crystal, symmetry, case, method, remark, result, expt.
Hf4TlGaN2, P-6m2, -, PET-OMat-S (machine-learned potential), -, Voigt–Reuss–Hill shear modulus 78.25 GPa; Young's modulus (Voigt–Reuss–Hill average) 198.8 GPa; single-crystal elastic constant C11 246.4 GPa; single-crystal elastic constant C12 78.83 GPa; single-crystal elastic constant C13 108.8 GPa; single-crystal elastic constant C33 214.2 GPa, -
RbAmO2F2, R-3m, +2.25% biaxial strain in the (11-20) plane, HSE06, -, largest single-site spin moment (m_max) 3.521 μ_B, -
LaFe2Ga, P6_3/mmc, -, PBEsol, -, bulk modulus B 98 GPa, -
C3S8, P-1, at 4.5 GPa, r2SCAN+D3(BJ), -, V/N 17.0 Å³ per atom, C3S8 (P-1) at ambient pressure: volume 20.98 Å³/atom (diffraction)
Ca4N2Se, Cmcm, under an applied pressure of 10 GPa, HSE06, -, calculated band gap Eg 1.87 eV, -
YScCu2O2Se2, P4mm, -, SCAN+rVV10, doubtful: it includes the strain energy of another functional's geometry, ΔEf -2.14 eV per atom, -
Hf3Zr2C4N, R3m, -, rMS-RPBEl, doubtful: it includes the strain energy of another functional's geometry, ΔEf -1.14 eV per atom, -
Sr2UCu2S5, C2/m, +1% strain applied along the [001] axis, MACE-MPA-0 (machine-learned potential), -, strain-induced change in total energy 0.437 meV atom⁻¹; uniaxial stress (tension positive) 0.608 GPa, -
Ag15P4S16Cl3, I-43d, "biaxial ε∥ = -1.5%, (110) plane", PBEsol, "doubtful: the cells may differ in a second way, such as a distortion that only some of them made, so their differences needn't come from the stated change", strain-induced change in total energy -1.087 meV atom⁻¹; average of the two in-plane principal stresses (tension taken as positive) -0.150 GPa, -
PtCu5, P2/m, -, r2SCAN, -, bulk modulus B 179 GPa, -
AlGaSSe2, Pmm2, -, PET-OMat-S (machine-learned potential), -, V/N 28.5 Å³ per atom, -
NiSi2P3, Cm, -, LDA, -, calculated band gap Eg 0.00 eV, -
ordered Ga0.2Al0.8As0.4Sb0.6, I-4m2, -, PBEsol+D3(BJ), -, electron effective mass 0.18 m_0, -
FePtPdNi, Pmm2, "biaxial ε∥ = -1.2%, (100) plane", PBEsol, -, maximum first-shell Ni–neighbour separation r_max 2.669 Å; strain perpendicular to the (100) plane 1.425 %, -
6H-ZnS, P63mc, -1% biaxial strain in the (10-10) plane, r2SCAN, -, V/N 19.3 Å³ per atom, "unstrained ZnS (4-layer polytype, P63mc): volume 19.81 Å³/atom (diffraction)"
CdCuZn2O4, P2/m, -, r2SCAN, -, electronic density of states near the Fermi level (within about 0.2 eV) 0.413 states/eV per atom, -
CSi5, C222, "biaxial ε∥ = +1.5%, (010) plane", r2SCAN, doubtful: the gap is so narrow that the bands may be crossed or inverted, calculated band gap Eg 0.14 eV, -
Mg3La3Pt2Pd, P-62m, "biaxial ε∥ = -0.5%, (0001) plane", r2SCAN, -, V/N 23.5 Å³ per atom, -
NbTaInC, P-3m1, -, LDA, doubtful: it includes the strain energy of another functional's geometry, ΔEf -0.50 eV per atom, -
AuIn, Pnma, +3.6% strain applied along the [100] axis, HSE06, -, electronic density of states near the Fermi level (within about 0.2 eV) 0.255 states/eV per atom; uniaxial stress (tension positive) 1.436 GPa, -
InBiS2, C2/c, -, HSE06, -, calculated band gap Eg 0.00 eV, -
Ba2BiTaO6, R-3, at 12 GPa, r2SCAN, -, V/N 14.7 Å³ per atom, -
Ag2CuSn2, I4mm, -, r2SCAN, -, theoretical density 8.632 g/cm³; average nearest-neighbor distance 2.811 Å; unit cell dimension a 3.125 Å; length of lattice vector c 20.35 Å; average distance from the Sn site to its first coordination shell 3.284 Å, -
WMo2Co2, I4mm, -, r2SCAN, -, unit cell dimension a 3.121 Å; length of lattice vector c 14.10 Å; theoretical density 11.94 g/cm³; average nearest-neighbor distance 2.574 Å, -
In5SnBi2AsTe, P1, -, r2SCAN, -, calculated band gap Eg 0.00 eV, -
Sn3Ga, Pm-3m, using the Cu3Ga cell parameters, HSE06, -, electronic density of states near the Fermi level (within about 0.2 eV) 0.316 states/eV per atom; single-crystal elastic constant C11 680.6 GPa; single-crystal elastic constant C12 740.4 GPa; single-crystal elastic constant C44 192.6 GPa, -
Y2HfCu6, P6/mmm, -, r2SCAN, -, V/N 17.0 Å³ per atom, -
Ni3Al5, C2/m, -, r2SCAN, -, V/N 12.9 Å³ per atom, -
CoNi7Si2Ge2, Pm, under an applied pressure of 15 GPa, WC, -, electronic density of states near the Fermi level (within about 0.4 eV) 0.437 states/eV per atom, -
Ti5Nb, Amm2, -1% strain applied along the [001] axis, SevenNet-0 (machine-learned potential), doubtful, strain-induced change in total energy 0.153 meV atom⁻¹; uniaxial stress (tension positive) -0.283 GPa, -
LaPtGaN, P4/nmm, "+2.4% uniaxial strain along [100], other dimensions held", SCAN, -, electronic density of states near the Fermi level (within about 0.2 eV) 0.305 states/eV per atom, -
Mo7Co6, R-3m, +1.5% strain applied along the [1-100] axis, PBEsol, -, V/N 12.8 Å³ per atom, -